Simulation summary

crystal	symmetry	system	functional	remark	magnetization M [Bohr magnetons per atom]	observed
Mn4FeIr3	I4/mmm	-	DFT-PBEsol	-	1.85	-
La2Co2SiGeP2	P21/m	FM	HISS	-	0.34	-
Mn2Rh5Cu	I4/mmm	at 16 GPa	r2SCAN-L	not the ground state	0.00	-
TaV3O8	R-3	on the lattice of TaIr3O8	DFT-HSE06	-	0.33	-
γ′-AlCo3	-	biaxially strained by -1.5% in the (001) plane	PBEsol+SOC	-	0.94	-
Ho2CN2O2	P-3m1	at p = 5 GPa	DFT-PBEsol	-	1.14	-
CrMn2Pt	Fm-3m	-	DFT-r2SCAN	doubtful: the run may have ended in a false, metastable or unconverged electronic or spin state	3.04	-
NiFe2Se4	C2/m	biaxially strained by -1.5% in the (001) plane	DFT (LDA)	-	0.47	-
Cr2O3 (chromia)	Immm	parallel spins	PBEsol+U	-	1.20	-
cubic perovskite SrFeO3	Pm-3m	+1% biaxial strain in the (111) plane	DFT-PBEsol	-	0.69	unstrained SrFeO3 (Pm-3m): saturation moment per atom 0.7 μB (in a saturating field, 4 K, pulsed-field magnetization along [111])
SrMg2NiF8	P2/m	-	DFT-PBEsol	-	0.17	-
USeAs	P4/nmm	-	AM05	-	0.74	saturation moment per atom 0.43 μB (4.2 K, spontaneous moment from easy-axis magnetisation)
CoRh2Se4	C2/m	-	BEEF-vdW	-	0.12	-
RbMgCrCl6	P312	spins alternating (10-11) planes	B3LYP	-	0.00	-
NiFe	Pm-3m	-	optB86b-vdW	-	1.69	Fe0.5Ni0.5 (alloy, Fm-3m): saturation moment per atom 1.56 μB (single crystal, 300 K, disordered, volume magnetization)
BaSrZrMnO6	F-43m	spiral order, spins rotating in 120° steps	DFT-r2SCAN	-	0.00	-
Fe2WCSn	P4/mmm	biaxially strained by -2% in the (001) plane	BLYP	-	0.69	-
LiMgFeO3	Imm2	uniaxial strain ∥ [001]: +1.5%, transverse dimensions constant	SCAN	-	0.00	-
UAu2Si2	P4/nmm	-	HISS	not the ground state	0.45	-
VAu4	C2/m	+3% biaxial strain in the (100) plane, other dimensions held	DFT-PBEsol	-	0.00	unstrained VAu4 (I4/m): saturation moment per atom 0.2 μB (approximate, one of several experimental values)
Hf3MnPd12	P4/mmm	+3% shear deformation between [001] and [110]	DFT-r2SCAN	-	0.28	-
FeRh3	P63/mmc	on the lattice of NbRh3	DFT-r2SCAN	-	1.11	-
HfTaTi2O8	C2/m	+4.5% biaxial strain in the (001) plane	DFT-r2SCAN	-	0.08	-
MgNbFe2	Fm-3m	-	PBEsol+SOC	-	0.23	-